Computed values

| Formula | Space group | System | Functional | Remark | Result | expt. |
|---|---|---|---|---|---|---|
| perovskite NiLuO3 | No. 62 | +6.75% [010]/[100] shear strain | HSE12 | - | largest local spin magnetic moment μ_spin 1.271 Bohr magnetons | NiLuO3 (Pnma): ordered moment = 1.4 μB (for Ni, the larger of two Ni sites' moments, at 2 K, by neutron diffraction, on a powder) |
| RhOsLa2Si4 | No. 38 | under uniaxial strain of -1% in the [100] direction | GGA-PBEsol | - | V/N 19 Å3/atom | - |
| Al2Fe5Cr | No. 139 | - | PBEsol+DMFT | - | largest screened d-shell local moment in the paramagnetic phase 1.918 Bohr magnetons; largest instantaneous d-shell moment m_inst 2.386 Bohr magnetons | - |
| LiNaGeTeO6 | No. 146 | (0001)-plane biaxial strain: -1% | r2SCAN meta-GGA | - | average electron effective mass 0.51 m_e | - |
| Ga4Al4Te3SeS4 | P3m1 | -4.5% uniaxial strain along [11-20] | PBEsol0 | - | calculated direct band gap 1.717 eV | - |
| orthorhombic SnSe | No. 62 | - | r²SCANh | - | calculated direct band gap 1.558 eV | smallest direct gap = 1.2 eV (orthorhombic, 300 K) |
| BiTiF6 | R-3 | +0.75% uniaxial strain along [0001] | GGA-PBEsol | - | net magnetization 0.1 Bohr magnetons per atom | - |
| W13Ta3 | No. 38 | under uniaxial strain of +2% in the [010] direction | GGA-PBEsol | - | DOS near E_F (about ±0.4 eV) 0.409 states/eV per atom; strain energy 6.587 meV/atom; uniaxial tensile stress (negative in compression) 6.736 GPa | - |
| Co5Pt2Fe7 | No. 123 | - | DFT-LDA | - | DOS near E_F (about ±0.4 eV) 1.013 states/eV per atom; DOS spin polarization near E_F -48.20 %; largest local spin magnetic moment μ_spin 2.682 Bohr magnetons | - |
| VS3 | No. 2 | - | optB88-vdW | - | DOS near E_F (about ±0.4 eV) 0.313 states/eV per atom; largest local spin magnetic moment μ_spin 1.029 Bohr magnetons | - |
| MoFeCa2O6 | No. 123 | - | HSE06 hybrid DFT | doubtful | largest local spin magnetic moment μ_spin 4.176 Bohr magnetons | MoFeCa2O6 (P21/c): ordered moment = 4 μB (for Fe, neutron diffraction) |
| LaSF | P4/nmm | -0.5% biaxial strain in the (001) plane | DFT-LDA | - | V/N 18 Å3/atom | unstrained LaSF (P4/nmm): volume = 19.09 Å³/atom (diffraction) |
| C4H10Cl2N10Zn | No. 15 | 12 GPa | rVV10 | - | V/N 8 Å3/atom | C4H10Cl2N10Zn (C2/c) at ambient pressure: volume = 11.06 Å³/atom (120 K, diffraction) |
| Al2MgO4 spinel | No. 227 | - | HSE06 hybrid DFT | - | average electron effective mass 0.38 m_e | - |
| Hg2SeTe | P-4m2 | - | M06-SX | doubtful: it includes the strain energy of another functional's geometry | energy relative to the I-42m ordering 5.216 meV/atom | - |
| Sr3N2 | No. 12 | - | r2SCAN meta-GGA | - | minimum first-shell distance around N 2.492 Å; maximum first-shell bond length around nitrogen 2.943 Å | - |
| SnZnMn6 | No. 6 | - | r2SCAN meta-GGA | - | formation energy per atom 0.0 eV/atom | - |
| h-Al2Ti | - | biaxially strained by +2.25% in the (100) plane, cell otherwise fixed | N12 | - | DOS near E_F (about ±0.2 eV) 0.446 states/eV per atom; strain energy 10.06 meV/atom; half-trace of the in-plane stress tensor (compression negative) 4.795 GPa | - |
| Zn5CdSe4Te2 | No. 157 | (0001)-plane biaxial strain: -1.6% | GGA-PBEsol | - | average electron effective mass 0.09 m_e | - |
| Co2NiCu | P21/m | - | EAM (force field) | - | V/N 11 Å3/atom | - |
| Ga3BPAs2Sb | No. 1 | - | PET-OMAD-S (machine-learned potential) | - | minimum optical phonon frequency ω_min at the Γ point (imaginary modes negative) 81.65 cm^-1 | - |
| Sc2OS2 | No. 129 | (001)-plane biaxial strain: +3.6% | HSE06 hybrid DFT | - | calculated electronic band gap 0.9 eV | - |
| CuBa | No. 62 | - | TM | doubtful: it includes the strain energy of another functional's geometry | formation energy per atom 0.1 eV/atom | - |
| Al3GaP4 | No. 25 | biaxially strained by +1.5% in the (100) plane, cell otherwise fixed | GAM | - | minimum optical phonon frequency ω_min at the Γ point (imaginary modes negative) 115.3 cm^-1; average ε_∞ 7.892; long-wavelength index of refraction (isotropic average) 2.809 | - |
| SnCd2MgS4 | No. 44 | - | r²SCAN+rVV10 | - | formation energy per atom -0.6 eV/atom | - |
| Y6Mg2N | No. 225 | (001)-plane biaxial strain: -0.8% | GGA-PBEsol | - | DOS near E_F (about ±0.2 eV) 1.189 states/eV per atom; strain energy 1.042 meV/atom; half-trace of the in-plane stress tensor (compression negative) -0.770 GPa | - |
| SnInCu6 | No. 187 | (0001)-plane biaxial strain: -0.75% | GGA-PBEsol | - | DOS near E_F (about ±0.2 eV) 0.302 states/eV per atom; strain energy 1.146 meV/atom; half-trace of the in-plane stress tensor (compression negative) -1.472 GPa | - |
| AgCd2AlSe4 | P1 | P1 order with 54% unlike pairs | AM05 | doubtful: it includes the strain energy of another functional's geometry | energy relative to the Cm ordering 14.36 meV/atom | - |
| tetragonal double perovskite AuAgCs2Cl6 | - | under uniaxial strain of +0.8% in the [001] direction | GGA-PBEsol | doubtful | average ε_∞ 9.866; long-wavelength index of refraction (isotropic average) 3.141 | - |
| Hf2Pt2Co2ZnGa | P-4m2 | - | optB88-vdW | - | net magnetization 0.3 Bohr magnetons per atom | - |
| PdGa5 | I4/mcm | +4.5% shear strain between [110] and [001] | r2SCAN meta-GGA | - | DOS near E_F (about ±0.4 eV) 0.241 states/eV per atom; strain energy 3.773 meV/atom; tangential stress 1.508 GPa | - |
| BiAlCa2O6 | No. 225 | - | GGA-PBEsol | - | V/N 12 Å3/atom | - |